Task: estimate the DFT (PBEsol) result for ordered Mg₀.₅Zn₀.₅GeO₃ in R3, no. 146.
Answer: volume 10 Å³ per atom

Q: What does DFT (PBE) give for Al₂LaO₆Y in P4/mmm, no. 123?
A: The volume is 11 Å³ per atom.

Task: estimate the rigid-ion Morse (force field) result for GeTi3O8 in Cmmm.
Answer: volume 10 Å³ per atom

Q: What does r2SCAN+rVV10 give for Tl3TaSe4 in I-43m?
A: The volume is 31 Å³ per atom.

Task: estimate the PBE+U result for AgNiSnO4 in Imma.
Answer: volume 13 Å³ per atom

Task: estimate the PBE+D3(BJ)-ATM result for rutile O₂Ti in P4₂/mnm, no. 136.
Answer: volume 10 Å³ per atom
When it is measured, the volume is 10.38 Å³/atom (diffraction).

Q: What does rev-vdW-DF2 give for SeTeW in P-6m2, no. 187?
A: The volume is 23 Å³ per atom.

Q: What does optB88-vdW give for 1T-NiTe2 in P-3m1?
A: The volume is 24 Å³ per atom.
As measured, it has a volume of 22.94 Å³/atom (diffraction).

Q: What does PET-OMAD-S (machine-learned potential) give for anatase-type O₂Zr?
A: The volume is 14 Å³ per atom.
Measurements on O2Zr (P21/c) find a volume of 11.88 Å³/atom (diffraction).

Q: What does DFT (PBE) give for rhombohedral CoLa₂MnO₆?
A: The volume is 12 Å³ per atom.

Task: estimate the PET-OMat-S (machine-learned potential) result for CaMg₄Y in P-6m2, no. 187.
Answer: volume 27 Å³ per atom

Q: What does DFT (PBEsol) give for H₂OSb₄Sr₈ in I4/mmm, no. 139?
A: The volume is 28 Å³ per atom.

Task: estimate the SCAN result for LiPdZn₂ in Fm-3m, no. 225 (5 GPa).
Answer: volume 13 Å³ per atom

Task: estimate the SevenNet-0 (machine-learned potential) result for ordered Cd₀.₃₇₅Zn₀.₆₂₅S₀.₆₂₅Se₀.₃₇₅ in Cm, no. 8 (-0.8% uniaxial strain parallel to [010]).
Answer: volume 24 Å³ per atom

Q: What does DFT (PBEsol) give for Ge5C3 in P-43m?
A: The volume is 14 Å³ per atom.

Task: estimate the PBE+D4 result for trigonal Se in P3₂21, no. 154 (1 GPa).
Answer: volume 23 Å³ per atom
Experiment gives Se (P3121) at ambient pressure a volume of 27.26 Å³/atom (diffraction).